Calculated properties

DFT (LDA) run on PbSnO3 (P4mm), on the lattice of PbTiO3 finished: calculated direct band gap = 2.796 eV [experiment: unstrained PbSnO3 (Fd-3m): band gap = 2.8 eV (powder, UV-vis diffuse reflectance)]